First-principles data

cesium sodium cadmium antimonide (CsNaCd2Sb2) in P-3m1
functional: PBEsol
formation enthalpy: -0.35 eV per atom

B2 VRu in Pm-3m
functional: SCAN
cell volume per atom: 13.2 Å³ per atom
experiment: volume = 13.37 Å³/atom (diffraction)

Y-Zn-Ga compound Y3ZnGa2 in I4/mmm, I4/mmm order with 67% unlike pairs
functional: r2SCAN
cell volume per atom: 22.6 Å³ per atom

Mn-Os-Co-Ga compound MnOsCo6Ga4 in I4/mmm
functional: r2SCAN
remark: doubtful: it includes the strain energy of another functional's geometry
formation enthalpy: -0.04 eV per atom